Simulation summary

LaMn$_{7}$O$_{12}$ [#12]
functional: r²SCAN+U
maximum magnetic moment on an individual atom: 3.53 μ_B
magnetization: 1.55 T
magnitude of the spin polarisation P at the Fermi energy: 100 %
energy advantage of parallel spin alignment over the best alternative arrangement: 19 meV per magnetic atom
measured: ordered moment = 3.86 μB (monoclinic quadruple perovskite I2/m, for Mn, 1.5 K, neutron powder diffraction), net moment = 0.2 μB/atom (a remanent moment, at a low temperature, by magnetisation measurements, on a polycrystal)

Ir3Sb2Te4 [P21/c]
functional: r²SCAN+rVV10
ρ: 10.89 g/cm^3
E$_{compound}$ − E$_{competing}$ phases: 56 meV atom⁻¹
E$_{coh}$: 4.65 eV atom⁻¹
DOS at the Fermi level: 0.46 per eV per atom

NaLuO2 [R-3m]
functional: HSE06
calculated minimum direct band gap: 5.58 eV

SrAlTaO5 [C2/c]
functional: r2SCAN
high-frequency dielectric constant ε$_{∞}$ (r2SCAN): 3.64

Sc5Hf2C2N5 [R-3m], no spin
functional: r2SCAN
calculated electronic band gap: 0.00 eV

LaRh$_{2}$SnSi [#129]
functional: r2SCAN
K$_{0}$: 137 GPa

ZrCoGa [#62]
functional: PBE
total magnetic moment per atom: 0.00 Bohr magnetons per atom

Gd$_{3}$RhPt$_{2}$Sn$_{3}$ [#189]
functional: PBE
ΔH$_{f}$: -1.04 eV atom⁻¹

LuBi$_{2}$O$_{4}$Cl [#123]
functional: PBE
total magnetic moment per atom: 0.00 Bohr magnetons per atom

Li$_{3}$CrO$_{4}$ (lithium chromate(V)) [#31]
functional: r²SCAN+U
ρ: 2.73 g/cm^3
E$_{compound}$ − E$_{competing}$ phases: -39 meV atom⁻¹

LiSc$_{2}$NbC$_{2}$ [#166]
functional: r2SCAN
ΔH$_{f}$: -0.56 eV atom⁻¹

AgCN [R3m]
functional: r2SCAN
electronic contribution to the dielectric constant: 3.35
lowest zone-centre optical mode frequency: 132 cm^-1
ω$_{max}$(Γ) with LO–TO splitting: 2228 cm^-1